Formula; Symmetry; System; Functional; Result; measured
Sn3Ge4S3Te4; Cm; -; r2SCAN meta-GGA; "a-axis lattice constant 7.884 Å; lattice constant b 4.150 Å; unit cell dimension c 23.80 Å"; -
Al4B4N7P; Pm; -; r2SCAN meta-GGA; "a-axis lattice constant 5.598 Å; lattice constant b 2.771 Å; unit cell dimension c 9.518 Å; lattice parameter β (conventional cell) 95.33 deg"; -
CaCo2As2; Cmme; point defect Na_Ca, 1 out of 6; DFT (PBEsol); "a-axis lattice constant 5.708 Å; lattice constant b 5.711 Å; unit cell dimension c 9.391 Å; average distance from the dopant site to its 18 nearest neighbors 3.140 Å; ΔV_atom/V_atom -0.258 %"; -
zircon-type ZrSiO4; -; point defect C_Si, x_C = 25%; HSE06 hybrid DFT; "a-axis lattice constant 6.587 Å; unit cell dimension c 5.826 Å; average distance from the dopant site to its 4 nearest neighbors 1.410 Å; ΔV_atom/V_atom -3.316 %"; -
Sc4SbBi3; P2/c; -; r2SCAN meta-GGA; "a-axis lattice constant 7.327 Å; lattice constant b 8.445 Å; unit cell dimension c 7.325 Å; crystal density 7.217 g cm⁻³; average nearest-neighbor distance ⟨dNN⟩ 2.969 Å; lattice parameter β (conventional cell) 109.5 deg"; -
GaAl5Sb6; R3; -; r2SCAN meta-GGA; "a-axis lattice constant 7.532 Å; unit cell dimension c 21.51 Å"; -
Cd5HgSbSe5; R3; close dopant pair; r2SCAN meta-GGA; "a-axis lattice constant 7.501 Å; unit cell dimension c 44.02 Å; minimum distance between the two antimony atoms 4.330 Å"; -
wurtzite ZnS; -; -; HSE06 hybrid DFT; "a-axis lattice constant 3.834 Å; unit cell dimension c 6.279 Å"; a = 3.823 Å (298 K, powder X-ray diffraction)